Calculated properties

DD-RSH-CAM run on AsSBr (P21/m) finished: calculated minimum direct band gap = 2.141 eV
DFT (LDA) run on CuLuO2 (No. 166), +2% isotropic strain within the (10-10) plane finished: calculated minimum direct band gap = 2.684 eV
DFT-r2SCAN run on YSc2InN4 (P4mm), +2.25% biaxial strain in the (001) plane finished: calculated minimum direct band gap = 0.843 eV
r²SCAN0 run on In2AlN3 (P-3m1) finished: calculated minimum direct band gap = 3.358 eV
AM05 run on ZnGa2Se4 (zinc gallium selenide) (No. 111) finished: calculated minimum direct band gap = 1.186 eV [measured: ZnGa2Se4 (defective stannite, I-42m): band gap = 2.32 eV (single crystal, 298 K, optical absorption)]
DD-RSH-CAM run on Ba3CaTe4 (P4/mmm) finished: calculated minimum direct band gap = 2.665 eV
DFT (LDA) run on AlYSe3 (No. 156) finished: calculated minimum direct band gap = 0.928 eV
DFT-HSE06 run on PbWO5 (Cm), on the lattice of SnWO5 finished: calculated minimum direct band gap = 3.201 eV
DFT-HSE06 run on Hg2MgS3 (No. 9) finished: calculated minimum direct band gap = 1.597 eV, direction-averaged hole mass mh (harmonic mean) = 0.378 m₀
DD-RSH-CAM run on GaTaO4 (gallium tantalate) (No. 65), +3% [010] uniaxial strain finished: calculated minimum direct band gap = 4.664 eV
DFT-HSE06 run on Ta2O5 (tantalum pentoxide) (No. 65), +3.6% shear deformation between [100] and [010] finished: calculated minimum direct band gap = 4.307 eV [measured: unstrained Ta2O5 (Amm2): band gap = 4.0 eV (powder, diffuse reflectance)]
DFT-HSE06 run on TeO2 (Fdd2), +4.5% shear strain between [100] and [010] finished: calculated minimum direct band gap = 5.120 eV, E_strain = 11.27 meV per atom, tangential stress = 4.914 GPa [measured: unstrained TeO2 (alpha-TeO2 (paratellurite), P41212): smallest direct gap = 3.79 eV (powder, diffuse reflectance spectroscopy)]
HISS run on CdHg3Se4 (R3m), at 0.5 GPa finished: calculated minimum direct band gap = 0.499 eV
DFT-HSE06 run on ZnNa2KH5 (No. 71), -1.5% biaxial (001) strain at constant perpendicular cell length finished: calculated minimum direct band gap = 2.965 eV
rMS-RPBEl run on Cu2ZnI4 (I-42m) finished: calculated minimum direct band gap = 1.947 eV [measured: Cu2ZnI4 (I-42m): band gap = 3.1 eV (film, optical absorption)]
DFT-PBEsol run on BiTeF (No. 186), +2% isotropic strain within the (0001) plane finished: calculated minimum direct band gap = 1.365 eV